According to r2SCAN+U, La4Ni2O9 (P2/c) has a bulk modulus of 159 GPa.

At the r²SCAN level, Co4Si3O12 (I-42d) shows a density of 4.84 g/cm³, an energy above competing phases of 145 meV/atom and a cohesive energy of 5.51 eV/atom.

At the r²SCAN level, the (-211) surface of ZnHf2Zr3Ta2O16 (P1) shows a surface energy of 1.26 J/m2.

At the r²SCAN level, GeTe2 (Fdd2) shows a formation energy of -0.04 eV/atom.

At the r2SCAN+rVV10 level, the (10-10) facet of MgTeS3 (#173) shows a surface energy of 0.39 J/m2.

At the r²SCAN level, CuSi2 (#225) (ISPIN = 1) shows a volume of 14.7 Å³/atom.

At the r²SCAN level, Na3Al2V3O12 (#230) shows a change of the mean refractive index with pressure of 2.72 10⁻³ per GPa, a largest stress-optic coefficient of 3.40 per TPa, a largest acousto-optic figure of merit for longitudinal sound of 0.60 10⁻¹⁵ s³/kg and a largest Brillouin figure n⁷p²/ρv of 62.2 10⁻⁹ m² s/kg.

At the r²SCAN level, Li3Cd2SiAs (P-4m2) shows a bulk modulus of 50 GPa.

At the r²SCAN level, the (105) facet of Sc5As4S (#71) shows a work function of 3.79 eV.

According to r²SCAN, La2O2Te (P-3m1) has an electronic permittivity of 5.88, a lowest optical vibration at Γ of 99 cm⁻¹ and a highest vibration at Γ, with the longitudinal shift of 529 cm⁻¹.

According to Boltzmann equation in r2SCAN, CsMoBr4 (#160) (remark: without scattering by spins) has a ratio of the best direction's lattice thermal conductivity to the worst's at 300 K by the Boltzmann equation in r2SCAN of 1.70, a lattice thermal conductivity in its worst direction at 300 K by the Boltzmann equation in r2SCAN of 0.19 W/(m K) and a mean lattice thermal conductivity at 300 K by the Boltzmann equation in r2SCAN of 0.24 W/(m K).

At the r²SCAN level, the (20-1) facet of Pr2Co2Al (#15) shows a work function of 3.18 eV.

At the r2SCAN+rVV10 level, Ba2CaBi2 (#122) shows a volume of 41.5 Å³/atom.

At the r2SCAN+rVV10 level, Ga7Te10 (R32) shows a volume of 31.4 Å³/atom. Experimentally, it has a volume of 31.10 Å³/atom (diffraction).

At the r²SCAN level, Ga2Se5 (#87) (gap: own, wavelength: 800, thickness: 500) shows a theoretical height of the onset of absorption above the band gap of 0.03 eV, a theoretical Kane energy of the transition across the least direct gap of 2.23 eV, a refractive index at 800 nm of 3.27 and a birefringence at 800 nm of 0.830.

According to r²SCAN, ScBeSi (#187) has a net magnetic moment of 0.00 μB/atom.